Within vdW-DF3-opt2, GeO2 (Pna21) is found to have a V/N of 14.8 Å³ per atom. In the lab, GeO2 (P42/mnm) shows a volume of 9.23 Å³/atom (diffraction).

Within rVV10, ordered In₀.₂₅Ga₀.₇₅Te₀.₅S₀.₅ (P3m1, trigonal) is found to have a V/N of 28.1 Å³ per atom.

Nb₂VS₃ (R32, rhombohedral) was studied in PET-OMAD-S (machine-learned potential), where its V/N equals 14.5 Å³ per atom.

ordered In₀.₂Ga₀.₈N (I4̄m2, tetragonal) was studied in DFT (r2SCAN), where its V/N equals 12.1 Å³ per atom.